compound; space group; case; theory; remark; result; observed
La7CrTi8Sb8O48; P312; -; r2SCANh; the magnetic order is undecided; net spin moment 0.04 μ_B/atom; -
Nb2Be17(11-20) surface; R-3m; -; r²SCAN; -; surface formation energy 2.70 J m-2; -
Ni7Si; Fm-3m; -; r²SCAN; -; "shear modulus μ 108 GPa; Young's modulus 279 GPa"; -
GdCuSn; P63mc; -; r²SCAN; -; "largest atomic magnetic moment 7.11 μB; spontaneous magnetization 0.00 T; modulus of the electron spin polarization P(EF) 0.00 %; energy of the lowest non-ferromagnetic order relative to the ferromagnetic state -11 meV per magnetic atom"; ordered moment 6 μB (polycrystal, for Gd, 4 K, neutron powder diffraction)
MgZn15Be16Te32(101) surface; I-4m2; -; r²SCAN; may be polar; surface formation energy 0.65 J m-2; -
Ag3SnSe4; I-42m; -; r2SCAN+rVV10; -; "density ρ 5.89 g/cm3; ΔE vs. competing phases 48 meV per atom; cohesion energy 3.17 eV atom⁻¹; Fermi-level density of states 0.66 per eV per atom"; -
Rb16K7MgRh8Cl48; Cm; -; HSEsol; -; calculated E_gap 2.16 eV; -
PrScS3(100) surface; Pnma; -; r²SCAN; -; surface formation energy 0.77 J m-2; -
MgF2; Pbca; -; r²SCAN; -; "shear modulus μ 52 GPa; Young's modulus 132 GPa"; MgF2 (P42/mnm): shear modulus 54.5 GPa (polycrystal), Young's modulus 138 GPa (298 K)
BeSiAsP; Cc; -; r²SCAN; -; net spin moment 0.00 μ_B/atom; -
Ga3AlP4; P-43m; -; the study of doping limits (r2SCAN+rVV10, against HSE06's band edges); -; "p-type doping limit relative to the valence band maximum -0.40 eV; n-type Fermi-level limit below EC -0.32 eV"; -
Cs12BiHg12Sb11Se36(11-1) surface; Cm; -; r²SCAN; perhaps lowered by a distortion; surface formation energy 0.15 J m-2; -
Ta4GeB; P4/mcc; -; r2SCAN+rVV10; -; "density ρ 14.88 g/cm3; ΔE vs. competing phases 23 meV per atom; cohesion energy 7.83 eV atom⁻¹; Fermi-level density of states 0.35 per eV per atom"; -
Rh3CuAl2(110) surface; P4/mmm; -; r²SCAN; on (110), with the saddle 0.05 eV below the gas; ΔE‡_diss from H2O(g) (r²SCAN) 0.00 eV; -
Ge2As2Te5; P-3m1; -; optB86b-vdW; -; formation energy -0.04 eV atom⁻¹; -
Sc30Ti6N37; P1; no spin; r²SCAN; -; "density ρ 4.44 g/cm3; cohesion energy 6.52 eV atom⁻¹; Fermi-level density of states 0.11 per eV per atom"; -
MgCr2O4(100) surface; Fd-3m; -; r2SCAN+U; -; surface formation energy 1.63 J m-2; -
TiO2-II; Pbcn; -; HSE06; -; calculated E_gap 4.19 eV; TiO2 (Pbcn): band gap 3.18 eV (powder, nanostructure, valence-loss EELS and UV-VIS diffuse reflectance)
AcSc11Al12N24; Pm; -; r²SCAN; -; "shear modulus μ 58 GPa; Young's modulus 155 GPa"; -
Ga3Ru(NO2)4(NO3)16; C2; -; r2SCAN+rVV10; -; "shear modulus μ 9 GPa; Young's modulus 23 GPa"; -
Pb7ZnTi8O24; Pm-3m; -; HSE06; -; formation energy -2.29 eV atom⁻¹; -
Fe11Rh5(110) surface; P4/mmm; -; r²SCAN; -; surface formation energy 2.38 J m-2; -
In2SbSe; P4/mmm; -; r²SCAN; -; B0 58 GPa; -
LaAuAl3; I4mm; -; r²SCAN; -; "density ρ 6.64 g/cm3; ΔE vs. competing phases -49 meV per atom; cohesion energy 4.35 eV atom⁻¹; Fermi-level density of states 0.24 per eV per atom"; -
Y5Sn4; Pnma; (001) surface; r²SCAN; -; surface formation energy 1.12 J m-2; -
hexagonal ScRuSi; -; -; PBEsol; -; "density ρ 6.40 g/cm3; ΔE vs. competing phases -98 meV per atom; Fermi-level density of states 0.29 per eV per atom"; -
Ta2Nb5Co6; R-3m; dilute Cd impurity; r²SCAN; -; "solution energy of Cd on the Nb site 0.75 eV; E_sol(Cd_Nb) at the solubility limit 0.75 eV; Cd_Nb defect relaxation volume ΔV_rel 1.0 Å^3"; -
Zr2TaB6; P6/mmm; -; r²SCAN; -; net spin moment 0.00 μ_B/atom; -
DyCuOSe; P4/nmm; Ni substituting for Cu; the study of a defect (r2SCAN, against HSE06's band edges); -; defect formation energy for a midgap Fermi level, minimized over the allowed atomic chemical potentials 0.76 eV; -
wurtzite MgSe; P63mc; -; r²SCAN; -; formation energy -1.47 eV atom⁻¹; MgSe (rocksalt, Fm-3m): formation enthalpy -272.3 kJ/mol (298 K)
BeO; Fm-3m; -; HSE06; -; calculated E_gap 10.39 eV; BeO (P63mc): band gap 10.5 eV
LaSnH; Cmcm; -; r²SCAN; -; formation energy -0.83 eV atom⁻¹; -